{"compound": "lanthanum(III) molybdate", "space_group": "C2/c", "method": "DD-r2SCANH with spin-orbit coupling", "lowest direct band-to-band transition energy minus band gap in DD-r2SCANH [eV]": 0.00}
{"compound": "GdAlTiO5", "space_group": "Pbam", "method": "r2SCAN+U", "theoretical energy gap [eV]": 4.0}
{"compound": "AuAlS2", "space_group": "Pna2_1", "method": "HSE06", "average volume per atom [Å³ per atom]": 23}
{"compound": "MgHf(BO3)2", "space_group": "R-3", "method": "a hybrid's calculation of manganese's light (HSE06 ΔSCF on r2SCAN+U's structure, scaled to measurement)", "Eem(Mn²⁺) [eV]": 1.98}
{"compound": "Y3AlN", "space_group": "Pm-3m", "system": "(110) surface", "method": "r2SCAN", "work function Φ [eV]": 2.6}
{"compound": "Lu2SeS2", "space_group": "Fddd", "method": "r2SCAN+rVV10", "average volume per atom [Å³ per atom]": 25}
{"compound": "Mo2Sb2O11", "space_group": "P-1", "method": "r2SCAN", "shear modulus [GPa]": 69, "tensile modulus [GPa]": 161}
{"compound": "Sr9Ge2S8", "space_group": "P2", "system": "neutral S vacancy, S-rich", "method": "r2SCAN", "ΔEf [eV]": 5.0}
{"compound": "Fe2AlB2", "space_group": "Pbam", "method": "r2SCAN", "minimum anti-site pair energy [eV]": 2.27}
{"compound": "Ni2ZrSn", "space_group": "P63/mmc", "method": "r2SCAN", "average volume per atom [Å³ per atom]": 16, "experiment": "Ni2ZrSn (Fm-3m): volume = 15.45 Å³/atom (diffraction)"}
{"compound": "Zn2Ni(BF4)2F6", "space_group": "R-3", "method": "HSE06", "theoretical lowest direct bandgap [eV]": 3.36}
{"compound": "HgBe3Te4", "space_group": "I-42m", "method": "r2SCAN+rVV10", "theoretical energy gap [eV]": 1.4}